First-principles data

CdCo3O4 (P-4m2) was studied in DFT-LDA (remark: not the ground state), where its electronic DOS in a window of about ±0.2 eV centered on the Fermi energy equals 1.065 states/eV per atom, its electron spin polarization in an energy window around E_F equals -66.28 % and its largest on-site spin moment equals 2.462 μ_B. Within DFT-LDA, LiSrTiH6 (F-43m) is found to have a largest on-site spin moment of 0.718 μ_B. CuBC (P-6m2) was studied in DFT-LDA, where its electronic DOS in a window of about ±0.2 eV centered on the Fermi energy equals 0.150 states/eV per atom. Within DFT (PBE), ScGaMgO4 (R3m) is found to have a mean atomic volume of 11.6 Å^3/atom. WSeTe (P6_3mc) (uniaxial [11-20] strain of +2%) was studied in DFT-LDA (remark: doubtful), where its electron effective mass equals 0.44 m_e. Within DFT-LDA, Sc2Ni2SnS (R3m) (under biaxial strain of -1% in the (0001) plane) (remark: doubtful) is found to have an electronic DOS in a window of about ±0.2 eV centered on the Fermi energy of 0.132 states/eV per atom. monoclinic lithium metaborate was studied in DFT (PBEsol), where its lattice constant a equals 5.847 angstrom, its b-axis lattice constant equals 4.368 angstrom, its c-axis length equals 6.405 angstrom, its mass density equals 2.232 g/cc, its average nearest-neighbor distance equals 1.499 angstrom and its angle between the a and c axes of the conventional cell equals 115.1 degrees. When it is measured, a = 5.853, b = 4.346 Å (monoclinic, infinite BO2 chains, single crystal, P2_1/c setting, single-crystal XRD, on the paper's own axes) and the density is 2.223 g/cm³ (298 K). PbSrHfSnO6 (Pmmm) (at 3 GPa) was studied in MACE-MPA-0 (machine-learned potential), where its mean atomic volume equals 13.8 Å^3/atom. AgPbLaTeO6 (F-43m) was studied in DFT (PBEsol), where its mean atomic volume equals 14.1 Å^3/atom. Within DFT-LDA, BAl3N4 (P-43m) is found to have a ΔE_f of -1.51 eV/atom. Within r2SCAN meta-GGA, YPd2Si2 (I4/mmm) (same cell size and shape as YNi2Si2) is found to have an electronic DOS in a window of about ±0.2 eV centered on the Fermi energy of 0.397 states/eV per atom. TiNb3O8 (Immm) (-3% biaxial strain in the (001) plane) was studied in RPBE, where its electronic DOS in a window of about ±0.4 eV centered on the Fermi energy equals 0.334 states/eV per atom. In2Al3AsSb4 (Imm2) was studied in DFT (PBE), where its mass density equals 4.651 g/cc, its average nearest-neighbor distance equals 2.687 angstrom, its lattice constant a equals 4.442 angstrom, its b-axis lattice constant equals 4.460 angstrom, its c-axis length equals 31.44 angstrom and its mean distance d_avg of the 4 nearest atoms from the In site equals 2.800 angstrom. A sheet of SnAsSe (on the lattice of GeAsSe) was studied in revPBE, where its ionization potential (IP) equals 5.07 eV. NaZnVO4 (Cmcm) was studied in LAK (remark: doubtful), where its electron effective mass equals 3.78 m_e. wurtzite magnesium telluride (P6_3mc) (at 3 GPa) was studied in DFT (PBE), where its lattice constant a equals 4.494 angstrom, its c-axis length equals 7.311 angstrom, its mass density equals 3.945 g/cc, its average nearest-neighbor distance equals 2.747 angstrom, its smallest first-neighbour distance of tellurium equals 2.747 angstrom and its largest Te–ligand distance in the first coordination shell equals 2.753 angstrom. In the lab, MgTe (P63mc) at ambient pressure shows a = 4.54, c = 7.395 Å. In the lab, MgTe (wurtzite, P63mc) at ambient pressure shows a density of 3.86 g/cm³ (calculated density). β-Li2SO4 (P21/c) (-3% uniaxial strain along [010]) was studied in HSE06@PBE, where its calculated direct band gap equals 8.022 eV. Within DFT (PBE), MgCd2MnS4 (Pm) (+1.8% shear strain between [100] and [001]) is found to have a net spin moment of 0.62 Bohr magnetons per atom. B27 titanium monosilicide (under biaxial strain of +2% in the (100) plane) was studied in DFT-LDA, where its mean atomic volume equals 14.5 Å^3/atom. Within rVV10, alpha-iron disilicide (uniaxial [100] strain of +1.5%) (remark: doubtful: differences from other cells or methods may come from unequal k-meshes, smearings or other settings) is found to have a softest optical mode frequency at q = 0 (negative if unstable) of 220.7 cm^-1. TiCu (R-3m) was studied in DFT (PBEsol), where its ΔE_f equals 0.11 eV/atom. Measurements on TiCu (P4/nmm) find a formation enthalpy of -22.25 kJ/mol (calorimetry). Ba2ZrTiO6 (Fm-3m) was studied in r²SCAN0, where its calculated E_gap equals 4.96 eV. Experimentally, Ba2ZrTiO6 (alloy, Pm-3m) has a band gap of 3.3 eV (diffuse reflectance). Within DFT (PBEsol), K2As2SnS6 (P-3) (+1.5% uniaxial strain along [11-20], other dimensions held) is found to have a ΔE vs. the undeformed cell of 1.094 meV atom⁻¹ and a uniaxial stress (+ tensile, − compressive) of 1.061 GPa. Within r²SCAN+D3(BJ), Cu4In3GaO8 (P2/m) (remark: doubtful) is found to have an orientationally averaged effective hole mass (harmonic average) of 2.854 m_e. SbPO5 (C2/c) (+2.4% shear, axes [010] and [100]) was studied in DFT-LDA, where its electron effective mass equals 0.66 m_e. Within PET-OMat-S (machine-learned potential), CoRu (Cmme) is found to have a ΔE_f of 0.39 eV/atom. GeHfO4 (Cmmm) was studied in DFT (PBEsol), where its orientationally averaged effective hole mass (harmonic average) equals 1.674 m_e. CsPbBr3 (Pnma) was studied in DFT-LDA, where its mean atomic volume equals 34.3 Å^3/atom. Experiment gives CsPbBr3 (Pnma) a volume of 39.66 Å³/atom (293 K, diffraction). EuCdZnP2 (P3m1) (-3% biaxial strain in the (11-20) plane) was studied in PW91, where its net spin moment equals 1.40 Bohr magnetons per atom. NbWMo5 (Fmm2) was studied in AM05, where its calculated E_gap equals 0.00 eV. Ag3Cu3GaSb (R3m) was studied in LAK (remark: doubtful: it includes the strain energy of another functional's geometry), where its ΔE_f equals 0.18 eV/atom. Within r2SCAN meta-GGA, PtNi (P4/nmm) is found to have a net spin moment of 0.52 Bohr magnetons per atom. Experimentally, PtNi (disordered, Fm-3m) has a saturation moment per atom of 0.25 μB (disordered, vibrating sample magnetometer).